Q: What does HSEsol give for Sr2Mg2GaSn in Pmc21?
A: The density of electronic states g(E) within roughly 0.4 eV on either side of the Fermi level is 0.363 states/eV per atom.

Task: estimate the LDA result for Ni2Cu3AlIn4 in Cm (remark: doubtful: it includes the strain energy of another functional's geometry).
Answer: formation enthalpy -0.15 eV atom⁻¹

Q: What does r2SCAN+D3(BJ) give for a nanosheet of VSn2Se6 in R-3 (2L) (remark: not the ground state; doubtful)?
A: The nearest-neighbor distance averaged over all atoms is 2.534 Å, the vertical height h between the lowest and highest atoms is 8.937 Å and the mean interlayer distance is 5.937 Å.

Task: estimate the r2SCAN+D3(BJ)-ATM result for Pd2PtSn2 in Cmc21.
Answer: V/N 17.7 A^3/atom

Task: estimate the OFR2 result for a neutral vacancy on the selenium sublattice (V_Se) (site 7 of 10) in Nb3Se5 in P1 (48-atom simulation cell, Nb-rich chemical potentials) (remark: doubtful: it includes the strain energy of another functional's geometry).
Answer: defect formation energy 1.69 eV

Task: estimate the HSE03+SOC result for Zr4Ta2Si3C2 in C2.
Answer: V/N 16.9 A^3/atom

Task: estimate the HSEsol result for a neutral vacancy on the tin sublattice (V_Sn) (site 2 of 2) in tin dioxide in Pnma (cell size N_atoms = 48).
Answer: calculated energy gap between occupied and unoccupied states 1.198 eV, total spin magnetic moment of the cell 4 Bohr magnetons and largest single-site spin moment (m_max) 0.758 Bohr magnetons

Q: What does r2SCAN-L give for a substitutional silver impurity at the ruthenium site (Ag_Ru) in CrRuIr6 in P4/mmm (1 in every 4 substituted) (remark: doubtful)?
A: The total spin magnetic moment of the cell is 5.562 Bohr magnetons.

Task: estimate the HSE06 result for Mg25Sn2Te27 in R3m (far pair) (remark: doubtful).
Answer: calculated widest band gap in the vicinity of the Fermi level 1.852 eV and calculated energy gap between occupied and unoccupied states 1.852 eV

Q: What does AM05 give for a neutral platinum antisite on the silicon site (Pt_Si) in CaPt4Si2 in P42/mnm (28-atom supercell, referenced to the pure elements) (remark: doubtful: it includes the strain energy of another functional's geometry)?
A: The defect formation energy is 2.08 eV.

Q: What does PBEsol+U give for a substitutional iron impurity at the zinc site (Fe_Zn) in ilmenite zinc metastannate (1 in every 8 substituted) (remark: doubtful)?
A: The calculated widest band gap in the vicinity of the Fermi level is 1.031 eV.
When undoped ZnSnO3 (R-3) is measured, the band gap is 3.7 eV (powder, optical absorption).

Q: What does r2SCAN give for a substitutional manganese impurity at the iron site (Mn_Fe) in magnesium ferrite in P2/m (1 in every 8 substituted)?
A: The total spin magnetic moment of the cell is 1 Bohr magnetons and the largest single-site spin moment (m_max) is 3.791 Bohr magnetons.

Q: What does MACE-MPA-0 (machine-learned potential) give for a neutral rubidium self-interstitial (Rb_i) in RbCuC2 in P42/mmc (32-atom supercell, referenced to the pure elements)?
A: The defect formation energy is -0.09 eV.

Q: What does PBEsol give for a substitutional cadmium impurity at the gold site (Cd_Au) (5-fold site) in Ba2Au3CuAs4 in C222 (1 in every 9 substituted)?
A: The substitution energy E_sub is 0.37 eV.

Task: estimate the PET-OMat-S (machine-learned potential) result for TiZnBi in I4/mmm.
Answer: lowest zone-centre optic mode frequency (negative when imaginary) 55.12 cm-1

Task: estimate the LDA result for a neutral Li vacancy in K2Li2SSe in P4mm (24-atom cell, from the pure elements) (remark: doubtful: it includes the strain energy of another functional's geometry).
Answer: defect formation energy 3.17 eV

Task: estimate the HSE06 result for a substitutional aluminum impurity at the zinc site (Al_Zn) (site 3 of 3) in Be2Cd2Zn3S7 in Cm (1 in every 6 substituted).
Answer: calculated widest band gap in the vicinity of the Fermi level 2.890 eV and calculated energy gap between occupied and unoccupied states 0.000 eV

Task: estimate the r2SCAN result for the (001) facet of Pd6NiAl2 in Fmmm (film thickness 12.0 Å).
Answer: density of electronic states g(E) within roughly 0.2 eV on either side of the Fermi level 0.596 states/eV per atom

Q: What does r2SCAN give for Cs2NaTiBr6 in Fm-3m (remark: doubtful: the run may have ended in a false, metastable or unconverged electronic or spin state)?
A: The density of electronic states g(E) within roughly 0.2 eV on either side of the Fermi level is 0.758 states/eV per atom and the spin polarization near EF is 100 %.

Task: estimate the r2SCAN+rVV10 result for a substitutional selenium impurity at the sulfur site (Se_S) in RbCrS2O8 in P-3 (1 in every 6 substituted).
Answer: total spin magnetic moment of the cell 9 Bohr magnetons and largest single-site spin moment (m_max) 2.554 Bohr magnetons

Q: What does HSE06 give for the (100) surface of ScAu3 in Pmmn (9.6 Å film) (remark: doubtful: it includes the strain energy of another functional's geometry)?
A: The specific surface energy is 1.12 J m-2.

Task: estimate the HSE06 result for a neutral vacancy on the magnesium sublattice (V_Mg) in MgScTiS4 in Imma (cell size N_atoms = 28).
Answer: density of electronic states g(E) within roughly 0.4 eV on either side of the Fermi level 0.012 states/eV per atom, total spin magnetic moment of the cell 2 Bohr magnetons and largest single-site spin moment (m_max) 0.464 Bohr magnetons

Q: What does HISS+SOC give for the (100) facet of BaIr2As2 in I4/mmm (film thickness 8.1 Å)?
A: The E_vac − EF is 3.67 eV.

Q: What does PBEsol give for the (100) facet of CaGa3Al in I4mm (film thickness 13.0 Å)?
A: The density of electronic states g(E) within roughly 0.2 eV on either side of the Fermi level is 0.322 states/eV per atom.

Q: What does TASK give for a substitutional lead impurity at the thallium site (Pb_Tl) in TlTaF6 in R-3 (1 in every 4 substituted)?
A: The total spin magnetic moment of the cell is 1 Bohr magnetons and the largest single-site spin moment (m_max) is 0.290 Bohr magnetons.

Task: estimate the PBEsol result for a neutral Cu vacancy in KCu4S3 in P4/mmm (32-atom cell).
Answer: density of electronic states g(E) within roughly 0.4 eV on either side of the Fermi level 0.554 states/eV per atom

Q: What does HSE06 give for Sr3Au2Sn2Pb2 in Cm?
A: The density of electronic states g(E) within roughly 0.4 eV on either side of the Fermi level is 0.327 states/eV per atom and the ΔE_mix vs. C2/m Sr3Au2Sn4 and C2/m Sr3Au2Pb4 is 1.586 meV/atom.

Task: estimate the PBEsol result for WMn2Ga in P4/mmm.
Answer: lowest zone-centre optic mode frequency (negative when imaginary) 117.5 cm-1

Task: estimate the HSE06 result for Be3HgTe2S2 in Cmm2.
Answer: calculated density 5.431 g/cm^3, nearest-neighbor distance averaged over all atoms 2.295 Å, lattice constant a 7.773 Å, length of lattice vector b 7.848 Å, c 5.484 Å and average bond length from Te to its 4 closest atoms 2.503 Å

Task: estimate the r2SCAN-L result for MgGa2HfO6 in R3 (remark: doubtful).
Answer: hole effective mass (harmonic mean over directions) 2.384 m₀

Task: estimate the PBEsol result for Ca2TiPb3O10 in P-1.
Answer: V/N 13.6 A^3/atom

Q: What does HISS give for Ti2TaAl3 in Cmmm?
A: The calculated band gap Eg is 0.00 eV.